Q: What does PET-MAD-S 1.6 (machine-learned potential) give for NbTi [R-3m]?
A: The cell volume per atom is 17.7 Å³ per atom.

Q: What does PET-OMAD-S (machine-learned potential) give for baddeleyite-type TiO2 [P21/c]?
A: The cell volume per atom is 9.5 Å³ per atom.
As measured, it has a volume of 8.68 Å³/atom (diffraction).

Q: What does r²SCAN give for CdHgSe2 [R3m]?
A: The energy difference ΔE with respect to the P4/mmm phase is -124.9 meV/atom.

Task: estimate the LDA result for MoS3TeW [P3m1].
Answer: CBM effective mass 0.54 m_0

Q: What does AM05 give for AlMg [Fd-3m] (remark: doubtful: it includes the strain energy of another functional's geometry)?
A: The energy relative to the ordered R-3m structure is 10.20 meV/atom.

Task: estimate the WC result for WS2 [Pa-3].
Answer: average DOS within approximately ±0.4 eV of the Fermi level 1.025 states/eV per atom

Task: estimate the PBE result for Sc2InGaS6 [P-3m1].
Answer: cell volume per atom 22.9 Å³ per atom

Q: What does PBE0 give for PbSi14Sn [P-42m]?
A: The calculated VBM–CBM gap is 1.13 eV.

Q: What does r2SCAN+rVV10 give for Cu3Au-type MnPt3 (remark: without LO-TO splitting)?
A: The maximum zone-center phonon frequency (no LO-TO splitting) is 212 cm^-1.

Q: What does PBEsol give for LiMnPO4 (lithium manganese(II) phosphate) [Pnma] (remark: not the ground state)?
A: The harmonic average of the effective mass of holes over crystal directions is 3.074 m_0 and the highest spin magnetic moment among all atomic sites is 4.502 Bohr magnetons.
Experiment gives LiMnPO4 (Pnma) an ordered moment of 5.2 μB (olivine, for Mn, neutron diffraction).

Q: What does PBE give for TlI [Fm-3m]?
A: The cell volume per atom is 45.2 Å³ per atom.
As measured, TlI (Pm-3m) has a volume of 36.99 Å³/atom (diffraction).

Q: What does vdW-DF-cx give for BaCaO6Ti2 [Fm-3m] (under biaxial strain of +0.75% in the (111) plane) (remark: doubtful: the result may have an error that comes from the set-up or the analysis)?
A: The harmonic average of the effective mass of holes over crystal directions is 1.179 m_0.

Q: What does BLYP give for Ba2O6SnTi [P4/mmm] (under biaxial strain of +2% in the (001) plane)?
A: The cell volume per atom is 14.9 Å³ per atom.

Task: estimate the GFN1-xTB (tight binding) result for GeSi2 [P-3m1] (+1.2% uniaxial strain along [1-100]).
Answer: CBM effective mass 0.32 m_0

Q: What does r²SCAN give for CoRuSi4 [R-3m] (under an applied pressure of 6 GPa) (remark: doubtful: the cell may not be fully relaxed)?
A: The average DOS within approximately ±0.2 eV of the Fermi level is 0.280 states/eV per atom.

Q: What does PW91 give for Ge9Si [R3m] (remark: doubtful: it includes the strain energy of another functional's geometry)?
A: The E_form is 0.05 eV/atom.